crystal & space group & case & observed & theory & remark & average volume per atom [Å³/atom] \\
\hline
TaCoSe₅ & No. 63 & - & - & rVV10 & - & 21.7 \\
TaCo₃Al₂ & No. 123 & - & - & r²SCAN & - & 12.1 \\
HgPb₂Sn₂Te₅ & No. 160 & - & - & SevenNet-0 (machine-learned potential) & - & 33.1 \\
Rb₂TeCl₄I₂ & No. 87 & - & - & GGA-PBEsol & - & 35.0 \\
MgY₂Se₄ & No. 42 & - & - & GGA-PBEsol & doubtful: a label or description may not fit the structure that was computed & 25.3 \\
Pb₅SnZnSe₇ & No. 160 & +1% uniaxial strain parallel to [0001] & - & GGA-PBEsol & - & 26.6 \\
tetragonal CHN & - & - & - & r²SCAN+D3(BJ) & - & 12.5 \\
TiNi₃ & No. 59 & pressure: 5 GPa & TiNi3 (P63/mmc) at ambient pressure: volume = 11.67 Å³/atom (diffraction) & r²SCAN & - & 11.2 \\